Simulation summary

PET-OMat-S (machine-learned potential) gives InGaAlSb3 (Pmm2) an elastic Debye temperature θD of 227.3 K. PBEsol+DMFT gives HfNbN2 (P6_3/mmc) a long-time d-shell moment in the paramagnet (maximum over sites) of 0.046 Bohr magnetons, a largest instantaneous d-shell moment m_inst of 1.577 Bohr magnetons and a mass enhancement m*/m of 1.031. HSE06+D3(BJ) gives Sc2SiGeSe6 (R3) a calculated smallest direct gap of 2.014 eV. DD-r2SCANH predicts that HfSn3O8 (P-4m2) (-0.5% uniaxial strain parallel to [001]) has a calculated smallest direct gap of 5.514 eV. PBEsol gives Cd3HgS4 (P-43m) (remark: doubtful) an isotropic average of the lattice thermal conductivity tensor at 300 K of 3.762 W/m·K and an orientation-averaged phonon thermal conductivity at 300 K for isotopically pure material of 3.837 W/m·K. HSE12s predicts that BeZnTe2 (P-4m2) has a calculated Eg of 2.58 eV. PBEsol gives Sn4S7Se (R3m) a conduction-band effective mass of 0.39 m_e. r²SCAN gives Pb2CdSn2S5 (R-3m) a V/N of 24.5 Å³ per atom. mBEEF predicts that Ag2ZnSiS4 (I-4) has a hole conductivity effective mass (directional harmonic mean) of 1.056 m_e. Experiment gives NiGe (Pnma) a volume of 13.40 Å³/atom (diffraction). PET-MAD-S 1.6 (machine-learned potential) predicts that NiGe (Pmmn) has a V/N of 13.0 Å³ per atom. MACE-MPA-0 (machine-learned potential) gives CuCdAlS3 (Cm) (-2% biaxial strain in the (001) plane) a wavenumber of the lowest-lying optical phonon at the Brillouin zone centre (negative if imaginary) of 54.68 1/cm. rev-vdW-DF2 predicts that Rb4Pd2As3P (Pm) has a V/N of 30.1 Å³ per atom. SevenNet-l3i5+D3(BJ) (machine-learned potential) predicts that Ga4SnSb2Se (I-42m) has a wavenumber of the lowest-lying optical phonon at the Brillouin zone centre (negative if imaginary) of 50.22 1/cm. PBEsol gives AuAgSn4 (P2/m) an a of 4.808 Å, a unit cell dimension b of 4.607 Å, a lattice parameter c of 6.737 Å, a volumetric mass density of 8.696 g cm⁻³, a mean NN distance of 2.873 Å and a conventional unit cell angle β of 93.94 deg. r2SCAN+D3(BJ) gives AlBAs2 (P-4m2) (-1.5% biaxial strain parallel to (001)) a V/N of 17.4 Å³ per atom. DD-RSH-CAM gives Rb2Sb2STe2Se (P1) a calculated Eg of 2.19 eV. HSE06 gives Sn4TeSeS6 (R3m) a V/N of 25.3 Å³ per atom. BEEF-vdW gives La2NiGe3 (Pmm2) a V/N of 22.7 Å³ per atom. HSE06 predicts that K3Sc3TeSe5 (Cm) (remark: doubtful) has a conduction-band effective mass of 0.63 m_e. r²SCAN predicts that ZnGa2GeN4 (Pmm2) has a volumetric mass density of 6.024 g cm⁻³, a mean NN distance of 1.882 Å, an a of 3.175 Å, a unit cell dimension b of 6.422 Å, a lattice parameter c of 4.508 Å and a Ge-site bond length averaged over the 4 nearest neighbours of 1.887 Å. PET-OMat-S (machine-learned potential) gives GaAl6P4As3 (R3m) a K0 of 74 GPa. r²SCAN predicts that SrAu2Zn2 (I4/mmm) has a V/N of 21.3 Å³ per atom. r2SCAN+SOC predicts that VWS4 (Amm2) (at the lattice parameters of NbWS4) has a calculated Eg of 0.00 eV. MACE-MPA-0 (machine-learned potential) predicts that Ag2NiSi (P6_3/mmc) has a Hill shear modulus of 36.93 GPa, a Young's modulus E in the Hill approximation of 98.69 GPa, an elastic tensor component C11 of 163.9 GPa, an elastic tensor component C12 of 101.3 GPa, an elastic tensor component C13 of 76.62 GPa and an elastic tensor component C33 of 105.9 GPa. r²SCAN predicts that PbSi3C3Sn (Pm) has a shortest bond length from Sn to its first coordination sphere of 2.242 Å and a longest Sn–X distance (X = first-shell neighbor) of 2.468 Å. PET-MAD-S 1.6 (machine-learned potential) gives PbSi3Ge4 (R3m) a V/N of 23.8 Å³ per atom. r²SCAN predicts that In2AlGaPAs3 (Cm) has a V/N of 24.8 Å³ per atom. MS2 predicts that MgZrIrMn (F-43m) has a net magnetization of 0.96 μ_B/atom. PET-MAD-S 1.6 (machine-learned potential) predicts that CsNa2As (R-3m) (remark: without LO-TO splitting) has a highest-frequency Γ mode without LO–TO splitting of 205 1/cm. MGGAC gives Mn2AsPSe8 (P-1) a N(E) within ~0.4 eV of EF of 0.255 states/eV per atom, a spin polarisation in the vicinity of the Fermi level of 7.89 % and a largest atomic spin magnetic moment of 3.169 Bohr magnetons. r2SCAN+D3(BJ)-ATM predicts that Zr4GeSi (I422) has a V/N of 19.5 Å³ per atom. PBEsol gives NbZnIn2 (P4/mmm) a ρ0λ averaged over transport directions of 11.74 10⁻¹⁶ Ω m², a product of resistivity and electron mean free path in the ab plane of 11.83 10⁻¹⁶ Ω m², a ρλ figure of merit for c-axis transport of 11.56 10⁻¹⁶ Ω m², a Poisson's ratio νH in the Hill approximation of 0.335, an aggregate compressional wave velocity VP of 4.365 km s⁻¹ and a transverse acoustic velocity vT in polycrystalline form of 2.176 km s⁻¹.